[HSE06] BiAgCs2Cl6 double perovskite: mean atomic volume = 32.3 Å^3/atom [measured: volume 31.43 Å³/atom (293 K, diffraction)]